formula; space group; case; method; result; observed
PbRu2O6; P-31m, #162; (11-20) surface, 10.5 Å film; r2SCAN; vacuum work function 5.49 eV; -
MgTl2Cl4; C2/m, #12; -; HSE06; minimum interatomic distance 2.466 Å; -
Sn3O4; P21/c, #14; -; HSE06; calculated band-gap energy 2.46 eV; Sn3O4 (P21/c): band gap = 2.61 eV (nanostructure, diffuse reflectance)
Sr2SbSnP; P21/m, #11; (010) surface, 17.6 Å film; PET-OMat-S (machine-learned potential); surface energy σ 0.51 J m-2; -